Calculated properties

PET-OMAD-S (machine-learned potential) run on SnSi3S8 (C2) finished: formation energy from the elements = -0.58 eV atom⁻¹
PET-MAD-S 1.6 (machine-learned potential) run on magnesium zinc selenide (Mg3ZnSe4) (R-3m) finished: formation energy from the elements = -1.23 eV atom⁻¹
PET-MAD-S 1.6 (machine-learned potential) run on WSSe (R3m), sheet, 1L (remark: doubtful: it includes the strain energy of another functional's geometry) finished: formation energy from the elements = -0.76 eV atom⁻¹
DFT-PBEsol run on r-Al2Ti finished: formation energy from the elements = -0.44 eV atom⁻¹
DFT-PBE run on aluminum tantalum niobium oxide (Al2TaNbO8) (Immm) finished: formation energy from the elements = -2.80 eV atom⁻¹
PET-OMat-S (machine-learned potential) run on vanadium tin sulfide (VSn2S6) (C2/m), sheet, 1L (remark: doubtful: it includes the strain energy of another functional's geometry) finished: formation energy from the elements = -0.47 eV atom⁻¹
DFT-r2SCAN run on GeSiO4 (P21/c) (remark: doubtful: it includes the strain energy of another functional's geometry) finished: formation energy from the elements = -2.36 eV atom⁻¹
DFT-PBE run on L12 AuPd3 (Pm-3m) (remark: doubtful: it includes the strain energy of another functional's geometry) finished: formation energy from the elements = -0.03 eV atom⁻¹
DFT (LDA) run on Cr3Ag3SeS2Te3 (Cm) finished: formation energy from the elements = -0.13 eV atom⁻¹
DFT (LDA) run on r-BN (R3m), sheet, 1 layer (remark: doubtful: it includes the strain energy of another functional's geometry) finished: formation energy from the elements = -1.66 eV atom⁻¹
DFT-PBEsol run on strontium calcium titanium oxide (SrCaTi2O6) (I-42m) finished: formation energy from the elements = -3.26 eV atom⁻¹
DFT-PBEsol run on lutetium aluminum gallium oxide (Lu2AlGaO6) (R3) finished: formation energy from the elements = -3.15 eV atom⁻¹
AM05 run on Pd3Ni5 intermetallic (Pm) (remark: doubtful: it includes the strain energy of another functional's geometry) finished: formation energy from the elements = 0.10 eV atom⁻¹
DFT (LDA) run on GeBi2S2Te2 (R3m), sheet, 1L finished: formation energy from the elements = -0.21 eV atom⁻¹
DFT (LDA) run on TaW6 intermetallic (C2/m) (remark: doubtful: it includes the strain energy of another functional's geometry) finished: formation energy from the elements = -0.06 eV atom⁻¹
DFT-PBEsol run on indium gallium arsenide (In3GaAs4) (Pm) finished: formation energy from the elements = -0.21 eV atom⁻¹
DFT-PBE run on titanium tin platinum selenide (TiSnPtSe6) (Cm), sheet, 1L (remark: doubtful: it includes the strain energy of another functional's geometry) finished: formation energy from the elements = -0.58 eV atom⁻¹
DFT (LDA) run on NbOI2 (C2) (remark: doubtful) finished: formation energy from the elements = -1.81 eV atom⁻¹
DFT-PBE run on WK2Br3Cl3 (Fmm2) finished: formation energy from the elements = -1.21 eV atom⁻¹
DFT-PBE run on La3ScIn2 intermetallic (P-3m1) finished: formation energy from the elements = -0.33 eV atom⁻¹
optB88-vdW run on hafnium zirconium tin selenide (HfZrSnSe6) (P312) (remark: doubtful: it includes the strain energy of another functional's geometry) finished: formation energy from the elements = -1.00 eV atom⁻¹
PET-OMAD-S (machine-learned potential) run on Ga2In3P4As (R3m) finished: formation energy from the elements = -0.23 eV atom⁻¹
DFT (LDA) run on Ga3BP4 (P-43m) (remark: doubtful: it includes the strain energy of another functional's geometry) finished: formation energy from the elements = -0.27 eV atom⁻¹
PBEsol+D3(BJ) run on zinc blende ZnS (remark: doubtful: it includes the strain energy of another functional's geometry) finished: formation energy from the elements = -0.88 eV atom⁻¹ [measured: formation enthalpy = -49.2 kcal/mol (zinc blende, 298 K)]
DFT-PBEsol run on ruthenium nickel silicide (RuNiSi4) (C2/m) finished: formation energy from the elements = -0.46 eV atom⁻¹
DFT (LDA) run on HfZrVSe6 (P3m1) (remark: doubtful: it includes the strain energy of another functional's geometry) finished: formation energy from the elements = -0.79 eV atom⁻¹
PBE+D3(BJ) run on Sn2Ba2NaK3O8 (P1) finished: formation energy from the elements = -1.93 eV atom⁻¹
DFT-PBE run on TiHfGeSi3 (C2) (remark: doubtful: it includes the strain energy of another functional's geometry) finished: formation energy from the elements = -0.48 eV atom⁻¹
DFT-PBE run on hafnium tin selenide (HfSnSe4) (P2/m), sheet, 1L (remark: doubtful: it includes the strain energy of another functional's geometry) finished: formation energy from the elements = -0.79 eV atom⁻¹
DFT-r2SCAN run on B33 ZrNi (Cmcm) (remark: doubtful: it includes the strain energy of another functional's geometry) finished: formation energy from the elements = -0.46 eV atom⁻¹ [measured: formation enthalpy = -97.1 kJ/mol (powder, calorimetry)]
PBE+D3(BJ) run on β-SbO2 (C2/c) (remark: doubtful: it includes the strain energy of another functional's geometry) finished: formation energy from the elements = -1.37 eV atom⁻¹ [measured: Sb2O4 (phase not stated): formation enthalpy = -213 kcal/mol (298 K)]
PET-MAD-S 1.6 (machine-learned potential) run on AgCd intermetallic (P-6m2) finished: formation energy from the elements = -0.06 eV atom⁻¹ [measured: AgCd (Pm-3m): formation enthalpy = -10.9 kJ/mol (298 K)]